{"compound": "Ta2ZnC", "space_group": "R-3m", "method": "PET-OMAD-S (machine-learned potential)", "Voigt–Reuss–Hill shear modulus [GPa]": 99.92, "E_VRH [GPa]": 253.4, "stiffness matrix element C11 [GPa]": 339.1, "stiffness matrix element C12 [GPa]": 93.98, "stiffness matrix element C13 [GPa]": 124.2, "stiffness matrix element C33 [GPa]": 277.0}
{"compound": "EuMg2AgSi", "space_group": "I4mm", "method": "DFT (PBEsol)", "crystal density [g/cm³]": 5.108, "nearest-neighbor distance averaged over all atoms [Å]": 2.729, "unit-cell parameter a [Å]": 4.288, "lattice constant c [Å]": 11.90, "avg. NN distance at the Eu site (16 neighbors) [Å]": 3.475}
{"compound": "Cr7Ge", "space_group": "Pm-3", "system": "+2% biaxial strain in the (111) plane", "method": "HISS", "V/N [Å³/atom]": 11}
{"compound": "AuZn5", "space_group": "F-43m", "method": "TPSS", "computed VBM–CBM gap [eV]": 0.0}
{"compound": "TaTi3Si4C8", "space_group": "R3m", "system": "at 8 GPa", "method": "DFT (r2SCAN)", "V/N [Å³/atom]": 11}
{"compound": "Pb7S3Se3Te", "space_group": "R3m", "method": "vdW-DF", "remark": "doubtful", "reciprocal of the direction-averaged inverse hole effective mass [mₑ]": 0.159}
{"compound": "Sc3GaAl2N6", "space_group": "Cm", "system": "-0.8% uniaxial strain along [001]", "method": "SCAN", "reciprocal of the direction-averaged inverse hole effective mass [mₑ]": 0.619, "total energy per atom referenced to zero strain [meV per atom]": 0.695, "σ_uniaxial (tensile > 0) [GPa]": -2.148}
{"compound": "Be3Hg3SeTe5", "space_group": "P3m1", "method": "MACE-MPA-0 (machine-learned potential)", "V/N [Å³/atom]": 28}
{"compound": "PtFe15", "space_group": "Pm-3m", "system": "-0.5% uniaxial strain along [001]", "method": "DFT (PBEsol)", "computed VBM–CBM gap [eV]": 0.0}
{"compound": "diamond cubic Sn", "method": "GFN1-xTB (tight binding)", "Vickers hardness predicted by an empirical model [GPa]": 2.578, "aggregate compressional wave velocity VP [km s⁻¹]": 3.775, "polycrystalline shear wave velocity [km s⁻¹]": 1.727, "Debye temperature from elastic constants [K]": 178.1, "experiment": "Debye temperature = 210 K (gray); Sn (I41/amd): Vickers hardness = 7 kgf/mm², or 0.069 GPa (microhardness), longitudinal speed of sound = 3320 m/s, or 3.32 km/s (298 K, rolled), transverse speed of sound = 1594 m/s (293 K)"}
{"compound": "Ru4NiCu5", "space_group": "P3m1", "method": "DFT (PBEsol)", "V/N [Å³/atom]": 12}
{"compound": "C14H12Ag2F6N4O4", "space_group": "P-1", "method": "HSE06+D3(BJ)", "V/N [Å³/atom]": 11, "experiment": "volume = 10.90 Å³/atom (293 K, diffraction)"}
{"compound": "Sr2UP2O10", "space_group": "C2/m", "method": "HISS", "computed VBM–CBM gap [eV]": 5.6}
{"compound": "SnSeS", "space_group": "P4/mbm", "method": "hybrid DFT (HSE06)", "E_f [eV/atom]": -0.2}
{"compound": "Ba2AuCuAs2", "space_group": "P-6m2", "system": "at 8 GPa", "method": "DFT (LDA)", "D(E) averaged from about 0.2 eV below to about 0.2 eV above EF [states/eV per atom]": 0.106}
{"compound": "PdPb", "space_group": "Pnma", "method": "MN15-L", "D(E) averaged from about 0.4 eV below to about 0.4 eV above EF [states/eV per atom]": 0.336}
{"compound": "InB4N5", "space_group": "Imm2", "method": "PET-MAD-S 1.6 (machine-learned potential)", "Voigt–Reuss–Hill shear modulus [GPa]": 217.3, "E_VRH [GPa]": 527.4, "ν_VRH": 0.213, "aggregate compressional wave velocity VP [km s⁻¹]": 10.74, "polycrystalline shear wave velocity [km s⁻¹]": 6.484, "Debye temperature from elastic constants [K]": 1099}
{"compound": "Mg2CdHg2Te5", "space_group": "C222", "method": "r2SCAN+rVV10", "E_f [eV/atom]": -0.6}
{"compound": "TaTiSi3C5", "space_group": "Cm", "system": "+1% uniaxial strain along [001]", "method": "DFT (r2SCAN)", "V/N [Å³/atom]": 12}
{"compound": "Li2BaGeO4", "space_group": "I-42m", "method": "DFT (LDA)", "computed Eg^dir [eV]": 3.905}
{"compound": "InAlW2O8", "space_group": "P-3m1", "method": "hybrid DFT (HSE06)", "strong optical absorption onset E_onset at 10 μm⁻¹ [eV]": 5.379, "spectral reflectance at 589 nm [%]": 9.114, "n(589 nm)": 1.865, "k at 589 nm": 0.000, "n(193 nm)": 2.344}
{"compound": "MoCo2Al", "space_group": "Fm-3m", "system": "spins parallel", "method": "DFT (LDA)", "net magnetization [μB per atom]": 0.4}
{"compound": "Sn5Si4C3", "space_group": "Pm", "method": "PET-OMat-S (machine-learned potential)", "softest optical mode frequency at q = 0 (negative if unstable) [1/cm]": 55.13}
{"compound": "LaFCl2", "space_group": "P6_3/mmc", "system": "+0.8% biaxial strain in the (0001) plane", "method": "HSE12s", "computed Eg^dir [eV]": 6.107}
{"compound": "LaAsSb", "space_group": "P4/nmm", "method": "PBEsol+SOC", "D(E) averaged from about 0.4 eV below to about 0.4 eV above EF [states/eV per atom]": 0.681}
{"compound": "Rh3CoCu6Al2", "space_group": "Cm", "method": "hybrid DFT (HSE06)", "V/N [Å³/atom]": 13}
{"compound": "Ba4AgAu2Bi", "space_group": "R-3m", "method": "hybrid DFT (HSE06)", "D(E) averaged from about 0.2 eV below to about 0.2 eV above EF [states/eV per atom]": 0.460}
{"compound": "BiP", "space_group": "Pnma", "system": "at 0.5 GPa", "method": "DFT (PBEsol)", "relative enthalpy ΔH vs. the C2/m polymorph [meV per atom]": -3.98}
{"compound": "V3Cr4", "space_group": "R-3", "method": "MS2", "D(E) averaged from about 0.4 eV below to about 0.4 eV above EF [states/eV per atom]": 0.896}
{"compound": "CoPtPd2Si4", "space_group": "Pm", "method": "DFT (PBEsol)", "E_f [eV/atom]": -0.7}
{"compound": "NOClF4", "space_group": "I4cm", "system": "at 1 GPa", "method": "rev-vdW-DF2", "V/N [Å³/atom]": 14}
{"compound": "CsBrF6", "space_group": "R-3m", "system": "+1.5% uniaxial strain along [0001]", "method": "DFT (r2SCAN)", "total energy per atom referenced to zero strain [meV per atom]": -0.044, "σ_uniaxial (tensile > 0) [GPa]": 0.234}